First-principles data

With DFT (r2SCAN), we obtain for V3RuP4 (space group Cmce) an average volume per atom of 13.4 A^3/atom.
Calculations on ordered In0.5Ga0.5S (space group P-6m2, no. 187) with rev-vdW-DF2 yield an average volume per atom of 24.3 A^3/atom.
With r2SCAN+rVV10, we obtain for KMnF3 (space group I4/mcm) an average volume per atom of 14.3 A^3/atom. Experimentally, KMnF3 (Pm-3m) has a volume of 14.66 Å³/atom (190 K, diffraction).
Calculations on LaCeTeF4 (space group P63mc, no. 186) with r2SCAN+U yield an average volume per atom of 17.9 A^3/atom.
Calculations on antimony(III) oxyfluoride (space group Pmn21, no. 31) with DFT (PBE) yield an average volume per atom of 17.0 A^3/atom. Measurements on SbOF (Pnma) find a volume of 16.62 Å³/atom (diffraction).
With r2SCAN+U, we obtain for Rb2LiCeF6 (space group Fm-3m, no. 225) an average volume per atom of 16.6 A^3/atom.
With r2SCAN+rVV10, we obtain for KCdAs (space group P63/mmc, no. 194) an average volume per atom of 28.9 A^3/atom.
Calculations on cubic double perovskite Cs2InSbBr6 with DFT (r2SCAN) yield an average volume per atom of 39.8 A^3/atom.
With r2SCAN+rVV10, we obtain for potassium hexabromohafnate (space group I4/m, no. 87) an average volume per atom of 31.7 A^3/atom.
With DFT (PBE), we obtain for Li4Ta5Os4Al3 (space group I-42m, no. 121) an average volume per atom of 15.1 A^3/atom.
Calculations on Np3Zr2Si4 (space group P21/c) with DFT (r2SCAN) yield an average volume per atom of 21.5 A^3/atom.
With DFT (PBE), we obtain for copper tungsten sulfide (space group I-42m, no. 121) an average volume per atom of 25.4 A^3/atom.